Computed values

* PdIn (R-3m): r2SCAN V/N 18 Å³ per atom
* RuPtAl2 (P4/mmm): PET-MAD-S 1.6 (machine-learned potential) V/N 14 Å³ per atom
* Al2O3 (C2/m): r2SCAN V/N 9 Å³ per atom; vs lab value: Al2O3 (R-3c): volume 8.50 Å³/atom (diffraction)
* Mg2SrWO6 (C2/m): PET-MAD-S 1.6 (machine-learned potential) V/N 13 Å³ per atom
* Sb4Se4ICl3 (Cm): MACE-MPA-0+D3(BJ) (machine-learned potential) V/N 30 Å³ per atom
* cubic BAs (F-43m), -1.5% strain applied along the [001] axis: LDA V/N 13 Å³ per atom; vs lab value: unstrained BAs (F-43m): volume 13.63 Å³/atom (diffraction)
* YScCu2O4 (P-3m1): PBEsol V/N 14 Å³ per atom
* AgTlSSe (I2_12_12_1): r2SCAN V/N 27 Å³ per atom
* KTlH2I4 (I422): PBEsol V/N 32 Å³ per atom
* YBi3O2S4 (Cm): LDA V/N 20 Å³ per atom
* Y2ZrScP2 (Immm): PBEsol V/N 20 Å³ per atom
* Mg2GaBiO6 (R3), biaxial ε∥ = -4.5%, (10-10) plane: r2SCAN V/N 10 Å³ per atom
* Tl2Au2Se3S (Amm2), +2.4% strain applied along the [010] axis: HSE06 V/N 28 Å³ per atom
* Cd4S3Se (R3m): PET-OMAD-S (machine-learned potential) V/N 26 Å³ per atom
* RbMgSbI6 (P312), at 8 GPa: BEEF-vdW V/N 35 Å³ per atom
* BaSiF6 (R-3m): r2SCAN V/N 13 Å³ per atom; vs lab value: volume 13.08 Å³/atom (diffraction)
* Cs2InBr5 (P4/mmm): optB88-vdW V/N 41 Å³ per atom
* RbBeCl3 (Cmc2_1): r²SCAN-L V/N 26 Å³ per atom
* Zn3WN4 (I-42m): PET-OMAD-S (machine-learned potential) V/N 12 Å³ per atom
* SbGa2Al2N5 (R3m): SevenNet-l3i5 (machine-learned potential) V/N 12 Å³ per atom
* CsICl2 (P6_3/mmc): PBEsol V/N 51 Å³ per atom; vs lab value: CsICl2 (R-3m): volume 35.27 Å³/atom (diffraction)
* Sn2Se (P6_3/mmc): optB88-vdW V/N 29 Å³ per atom
* TaNiPtZn (F222): SevenNet-l3i5 (machine-learned potential) (remark: doubtful: it relaxed to a cell whose proportions differ from the given one's by over 8%) V/N 15 Å³ per atom
* CsKAg2Te2 (P-3m1): PBEsol+D3(BJ) V/N 31 Å³ per atom
* MoN (P63/mmc), +2.4% biaxial strain in the (11-20) plane: r2SCAN V/N 10 Å³ per atom; vs lab value: unstrained MoN (P63mc): volume 10.01 Å³/atom (diffraction)
* wulfenite (PbMoO4) (I41/a), at 3 GPa: PET-OMAD-S (machine-learned potential) V/N 14 Å³ per atom; vs lab value: PbMoO4 (I41/a) at ambient pressure: volume 14.88 Å³/atom (diffraction)
* Ga2Sb (P63/mmc), +2.4% uniaxial strain along [0001]: r2SCAN V/N 22 Å³ per atom
* AgCuHgPbTe4 (I-4): PET-OMat-S (machine-learned potential) V/N 34 Å³ per atom
* rocksaline MgMoN2, -1% strain applied along the [0001] axis: PET-OMat-S (machine-learned potential) V/N 10 Å³ per atom; vs lab value: unstrained MgMoN2 (P63/mmc): volume 9.68 Å³/atom (298 K, diffraction)
* TaAgCu4 (F-43m): MS1 V/N 13 Å³ per atom
* MoSi5C6 (P3m1): PET-OMAD-S (machine-learned potential) V/N 11 Å³ per atom
* SrAlGaB2O7 (R3): r2SCAN V/N 14 Å³ per atom